First-principles data

Formula & Symmetry & System & Functional & Remark & Result & experiment \\
\hline
LiAgTa2O6 & R3 & neutral Ta vacancy (site 2 of 2), 40-atom cell & GGA-PBEsol & - & average displacement of first-nearest-neighbor atoms away from the defect site 0.131 Å; displacement d_max of the most displaced host atom 1.174 Å & - \\
ordered Ba0.5Ca0.5F2 & R-3m, no. 166 & (11-20) surface plane, 6.3 Å film & GGA-PBE & - & valence band maximum below the vacuum level 6.2 eV & - \\
hexagonal Gd2O3 & P-3m1, no. 164 & (0001) surface plane, 17.3 Å film & r2SCAN meta-GGA & doubtful: it includes the strain energy of another functional's geometry & E_surf 0.8 J m⁻² & - \\
K2PtCl6-type Rb2TeCl6 & - & (1 1 1) surface plane, 18.3 Å film & HSE06@PBE & - & electron affinity (EA) 3.2 eV & - \\
HfTiO4 & C2/m & neutral Hf vacancy, 36-atom cell & GGA-PBEsol & doubtful & calculated widest band gap in the vicinity of the Fermi level 2.409 eV & HfTiO4 (orthorhombic, Pbcn): optical gap 3.42 eV (film, annealed, indirect allowed transition, XPS Hf:Ti 0.38:0.62, optical absorption) \\
BiSc3Se2TeS3 & - & sheet & GGA-PBE & doubtful & valence band maximum below the vacuum level 6.0 eV & - \\
Zn4ScNaN4 & P2/m, no. 10 & (1 0 0) surface plane, 11.5 Å film & r²SCAN+D3(BJ) & - & E_surf 1.1 J m⁻² & - \\
ordered InAs0.5Sb0.5 & P3m1, no. 156 & neutral In vacancy (V_In) (next to 3 As and 1 Sb), under +1% of biaxial strain in the (0001) plane, 36-atom cell & GGA-PBE & - & average displacement of first-nearest-neighbor atoms away from the defect site -0.256 Å; displacement d_max of the most displaced host atom 0.470 Å & - \\
Bi2Te2S & R-3m & sheet, 3 layers & HSE06@PBE & - & electron affinity (EA) 4.5 eV & - \\
BN & P-6m2, no. 187 & two-dimensional structure, 4 layers & DFT-LDA & doubtful & electron affinity (EA) 1.9 eV & BN (cubic, F-43m): electron affinity -0.3 eV \\
Zn5HgS3Se3 & P3m1, no. 156 & Mg replacing Zn (Mg_Zn) (site 1 of 5), 1 in 15 & GGA-PBEsol & - & a-axis lattice constant 3.956 Å; length of lattice vector c 19.49 Å; average of the 4 shortest interatomic distances from the doping site 2.528 Å; relative variation of the volume per atom 0.909 % & - \\
pyrite-type ZnSe2 & Pa-3 & - & HSE06@PBE & - & calculated band gap 1.6 eV & - \\
K2NiF4-type VSr2O4 & - & (0 0 1) surface plane, 18.8 Å film & HSE06 hybrid DFT & - & maximum local spin moment 0.803 μ_B & - \\
NaOH & - & two-dimensional structure & DFT-LDA & - & valence band maximum below the vacuum level 5.2 eV & - \\
GeAsSe & - & Al substituting for Ge (site 2 of 2) in a sheet, 1 in 8 & r²SCAN+D3(BJ) & doubtful: it includes the strain energy of another functional's geometry & substitution energy 0.0 eV & - \\
rock-salt ScN & Fm-3m, no. 225 & neutral C interstitial defect (C_i), 54-atom cell & optB88-vdW & - & net spin magnetisation per cell 0.001 μ_B; maximum local spin moment 0.000 μ_B & - \\
VLi6Br7Cl & I4mm, no. 107 & - & GGA-PBE & - & calculated band gap 1.4 eV & - \\
NbSSe & R3m & sheet, 2 layers & GGA-PBE & - & electronic density of states near the Fermi level (within about 0.2 eV) 0.886 states/eV per atom & - \\
GaBAsSb & R3m, no. 160 & (11-20) surface plane, 7.7 Å film & PBE+D3 & - & valence band maximum below the vacuum level 4.8 eV & - \\
W2C & P-31m, no. 162 & - & GGA-PBEsol & - & electronic density of states near the Fermi level (within about 0.4 eV) 0.563 states/eV per atom & - \\
beta-InSe & P63/mmc, no. 194 & two-dimensional structure, 1 layer & DFT-LDA & - & heat of formation -0.4 eV atom⁻¹ & - \\
ZrO2 & P42/nmc & Ti substituting for Zr, 1 in 8 & GGA-PBE & - & substitution energy 1.4 eV & - \\
chalcopyrite InCuSe2 & I-42d, no. 122 & - & GGA-PBEsol & - & V/N 24 Å³ per atom & volume 24.29 Å³/atom (diffraction) \\
AlNaSSe & R3m, no. 160 & - & PET-OMAD-S (machine-learned potential) & - & heat of formation -1.1 eV atom⁻¹ & - \\
Zr6CN5 & C2/m & (100) surface, 14.5 Å film & PW91 & - & workfunction 2.1 eV & - \\
AlGa5P6 & Cm & - & GGA-PBE & - & a-axis lattice constant 6.742 Å; unit cell dimension b 11.68 Å; length of lattice vector c 6.742 Å; crystallographic density Dx 3.726 g/cm^3; average nearest-neighbor distance ⟨dNN⟩ 2.382 Å; interaxial angle β in the conventional cell 109.5 deg & - \\
ordered Ta0.25Nb0.75N & Imm2, no. 44 & (1 0 0) surface plane, 5.9 Å film & DFT-LDA & - & workfunction 4.4 eV & - \\
ordered Zr0.5Ti0.5Ge & P-6m2, no. 187 & - & PET-OMat-S (machine-learned potential) & - & heat of formation -0.6 eV atom⁻¹ & - \\
tetragonal BiOCl & P4/nmm & - & PBE+D3(BJ) & - & V/N 19 Å³ per atom & volume 18.52 Å³/atom (diffraction) \\
AlBNP & P3m1, no. 156 & neutral B vacancy (V_B), 36-atom cell & PBE0 & - & calculated widest band gap in the vicinity of the Fermi level 0.600 eV; calculated HOMO-LUMO energy gap ΔEHL 0.000 eV & - \\
Al2InSc2N5 & C2/m, no. 12 & S replacing N (S_N) (next to 1 Al, 2 In and 3 Sc), 1 in 15 & GGA-PBEsol & - & a-axis lattice constant 10.27 Å; unit cell dimension b 3.129 Å; length of lattice vector c 7.725 Å; average of the 6 shortest interatomic distances from the doping site 2.420 Å; relative variation of the volume per atom 4.102 % & - \\
AlCuTi2 & Pmmm, no. 47 & - & GGA-PBEsol & - & electronic density of states near the Fermi level (within about 0.2 eV) 0.963 states/eV per atom; Fermi velocity averaged over the Fermi surface 3.159 10⁵ m/s & - \\